First-principles data

Q: What does PET-OMAD-S (machine-learned potential) give for PbNbO3 in Pm-3m (-1.2% biaxial strain in the (001) plane)?
A: The volume is 13 Å³/atom.

Task: estimate the PET-OMat-S (machine-learned potential) result for HfZr3N4 in R-3m.
Answer: volume 12 Å³/atom

Q: What does rVV10 give for MnCl2 in C2/m (under biaxial strain of -3.6% in the (001) plane)?
A: The volume is 22 Å³/atom.

Q: What does PET-OMat-S (machine-learned potential) give for Ni3AgN in Pm-3m?
A: The volume is 11 Å³/atom.

Q: What does PBE give for KLaZr2O6 in P4/mmm?
A: The volume is 14 Å³/atom.

Q: What does r2SCAN give for W4MoN5 in Cm?
A: The volume is 10 Å³/atom.

Task: estimate the PET-OMat-S (machine-learned potential) result for Mn2Te3 in R-3.
Answer: volume 26 Å³/atom

Task: estimate the PBE result for Ta4C5 in I4/m.
Answer: volume 12 Å³/atom

Task: estimate the optB88-vdW result for SnSi2 in I41/amd.
Answer: volume 21 Å³/atom

Q: What does PBEsol give for CoFe3 in P4/mmm?
A: The volume is 11 Å³/atom.

Experiment gives unstrained MnS2 (Pa-3) a volume of 18.76 Å³/atom (diffraction).
Task: estimate the PBEsol result for MnS2 in Pnnm (-0.75% uniaxial strain along [100]).
Answer: volume 13 Å³/atom

Q: What does PET-OMat-S (machine-learned potential) give for InGaAlN3 in P3m1 (under biaxial strain of +1.5% in the (11-20) plane)?
A: The volume is 11 Å³/atom.